Computed values

## InGa2AlAs4 (space group Amm2), -3% uniaxial strain along [100]
PET-OMat-S (machine-learned potential) results
V/N: 24.8 Å^3/atom

## tetragonal Ba2Sb (space group I4/mmm, #139)
r²SCAN results
V/N: 43.6 Å^3/atom

## tetragonal VMo (space group P4/nmm, #129), periodic 2/2 multilayer
PBEsol results
V/N: 14.1 Å^3/atom

## cubic Sc3GaN (space group Pm-3m, #221)
PBEsol results
V/N: 16.3 Å^3/atom

## tetragonal Rb2AsF5 (space group I4mm, #107)
r²SCAN results
V/N: 19.2 Å^3/atom

## MgTe (space group R3m)
PBEsol+D3(BJ) results
V/N: 32.9 Å^3/atom
observed: MgTe (P63mc): volume = 33.00 Å³/atom (diffraction)

## orthorhombic Ca2Sn4SeS5 (space group Cmmm, #65)
PET-OMat-S (machine-learned potential) results
V/N: 25.1 Å^3/atom

## tetragonal GaAl5P6 (space group P-4m2, #115), P = 2 GPa
r²SCAN-L results
V/N: 19.9 Å^3/atom

## trigonal SnCd2SSe2 (space group P3m1, #156)
r²SCAN results
V/N: 23.5 Å^3/atom

## tetragonal Sr2OTe (space group P4/nmm, #129)
SCAN results
V/N: 27.3 Å^3/atom

## trigonal CsAgSeF6 (space group P312, #149)
PBEsol results
V/N: 21.1 Å^3/atom

## trigonal Pb7Ge9 (space group P3m1, #156)
HISS+SOC results
V/N: 29.6 Å^3/atom

## tetragonal Sc6GaN7 (space group I4/mmm, #139)
HSE06 results
V/N: 11.1 Å^3/atom

## SrInCuS3 (space group Cmcm)
r²SCAN results
V/N: 20.9 Å^3/atom

## trigonal Hf2N2Se (space group P-3m1, #164)
PET-OMat-S (machine-learned potential) results
V/N: 15.1 Å^3/atom

## monoclinic In4Bi3SbS12 (space group Pm, #6)
r²SCAN+D3(BJ)-ATM results
V/N: 23.9 Å^3/atom